DFT results

HSE06 predicts that SmAgS2 in Pnma (remark: 4f levels left out) has a calculated band gap of 3.1 eV.
r2SCAN+rVV10 gives the (0001) surface of AcCu3 in R-3m a surface formation energy of 1.2 J m⁻².
r2SCAN+D4 predicts that V2O5 (vanadia) in #12 has a shear modulus of elasticity of 27 GPa and an elastic modulus of 69 GPa.
r2SCAN gives Ca14YRuO4(O2)14 in #119 a volume per atom of 12 Å^3/atom.
r2SCAN predicts that Hf4Ti3In2PbB6N2 in #156 has a weighted surface energy γ̄ (Wulff shape) of 0.63 J m⁻², a Wulff area fraction of the main facet family of 80 %, an ECS flatness of 7.74, an elongation of the equilibrium morphology of 1, a sphericity of the equilibrium crystal shape of 0.51 and a ΔEf (5 nm particle) of -0.891 eV per atom.
LDA gives the Ni5Be4Si2 (123) surface in #71 (no spin) a workfunction of 5.2 eV.
r2SCAN predicts that HfZrAg2 in P4mm has a D_calc of 10.25 g/cm3, an E_coh per atom of 4.56 eV per atom and a N(EF) of 0.54 per eV per atom.
HSE06 gives LiCaYMg3N4 in #156 a calculated band gap of 3.2 eV.
r2SCAN predicts that Cd7(BO3)4 in #14 has a formation enthalpy of -1.8 eV per atom.
RPBE gives the (210) face of ThAs2 (thorium diarsenide) in #62 a RPBE E_ads(NH3, molecular) of -0.75 eV.
r2SCAN predicts that CaAu2Ge2 in #139 has a bulk modulus of 85 GPa.
r2SCAN predicts that BiNb5O15 in #2 has a formation enthalpy of -2.5 eV per atom.
r2SCAN predicts that the Zn8FeGa3O9N3 (010) surface in #1 (remark: on the FeGaON side of (010), O next to Ga, H to N) has a dissociation barrier of adsorbed H2O (r2SCAN) of 0.04 eV, an ETS(H2O dissociation, r²SCAN) of -0.96 eV and an adsorption energy ΔE_ads of H2O dissociated into neighboring fragments, calculated with r2SCAN of -1.43 eV.
r2SCAN gives CsTi3O6 in #12 a D_calc of 4.20 g/cm3, a ΔE vs. competing phases of -15 meV atom⁻¹, an E_coh per atom of 6.31 eV per atom and a N(EF) of 0.36 per eV per atom.
r2SCAN predicts that TaMo5HTe6I2 in #144 has a bulk modulus of 37 GPa.
HSE06+D3 predicts that BiInF8 in #2 has a total magnetic moment per atom of 0.0 μ_B/atom.
r2SCAN gives CoMnO2 in #166 a D_calc of 6.02 g/cm3, a ΔE vs. competing phases of 138 meV atom⁻¹ and an E_coh per atom of 4.89 eV per atom.
r2SCAN predicts that BiSb3O6 in #2 has a shear modulus of elasticity of 25 GPa and an elastic modulus of 57 GPa.
r2SCAN predicts that the NbMn6RuAs2 (001) surface in #99 (slab: large) has a meta-GGA (r2SCAN) adsorption energy for *H of -0.18 eV, a meta-GGA (r2SCAN) adsorption energy for *S of -1.20 eV and a difference in adsorption energies (H minus S) at the r²SCAN level of 1.02 eV.
r2SCAN+rVV10 gives W2TeSe3 in #187 a D_calc of 9.23 g/cm3, a ΔE vs. competing phases of 36 meV atom⁻¹ and an E_coh per atom of 5.02 eV per atom.
r2SCAN predicts that HgIn4Ge4Si5As6 in #9 has an ε∞ (r2SCAN) of 15.12.
r2SCAN predicts that the (100) surface of Ni3GeN in Pm-3m (no spin) has a workfunction of 4.9 eV.
r2SCAN+rVV10 predicts that the cubic perovskite barium titanium oxide (210) surface has a surface formation energy of 1.4 J m⁻².
r2SCAN gives ThMo6Se8 in #148 a formation enthalpy of -0.9 eV per atom.
PBEsol gives the MgHfAs2 (10-17) surface in #166 a workfunction of 4.2 eV.
r2SCAN gives Ir2Ga in #55 a shear modulus of elasticity of 129 GPa and an elastic modulus of 335 GPa.
optB86b-vdW gives the TaWTe2S2 (0001) surface in #166 a surface formation energy of 0.2 J m⁻².
r2SCAN+rVV10 with independent particles and HSE06's gap predicts that Mg3VS4 in #164 (gap: HSE06, wavelength: 589, thickness: 500) has a spread in the absorption edge across light polarizations of 0.34 eV, an α(589 nm) of 0.00 per μm, a theoretical maximum solar cell efficiency for a film 500 nm thick of 6.4 %, an ion-clamped dielectric constant within the independent-particle approximation (IPA) of 5.27 and a νd of 14.4.
HSE06 gives Sc4Sn3O12 in #2 a calculated band gap of 4.8 eV.
a learned potential, harmonic, on a structure that the potential relaxed and DFT didn't predicts that calcium ferrite-type magnesium aluminum oxide in #62 (element: Mg) has a lowest zone-center optical phonon frequency (MLIP, imaginary shown as negative) of 121 cm⁻¹, a highest Γ-point phonon frequency without LO-TO splitting (machine-learning potential) of 877 cm⁻¹, a minimum phonon frequency over cell-doubling q-points with a machine-learned interatomic potential (negative values denote imaginary frequencies) of 93 cm⁻¹, a wavenumber of the largest imaginary mode from a machine-learned force field (written as negative, 0 if absent) of 0 cm⁻¹, a MLIP maximum phonon frequency of 958 cm⁻¹ and a mean phonon frequency ⟨ω⟩ (MLIP) of 469 cm⁻¹. In the lab, MgAl2O4 (cubic spinel, Fd-3m) shows a highest zone-centre phonon of 768 cm⁻¹ (single crystal, confocal Raman).
PBEsol predicts that MnAg3In2 in #6 has a total magnetic moment per atom of 0.0 μ_B/atom.
r2SCAN gives Ru2NbAl in Fm-3m a D_calc of 9.18 g/cm3, a ΔE vs. competing phases of -185 meV atom⁻¹ and an E_coh per atom of 6.40 eV per atom.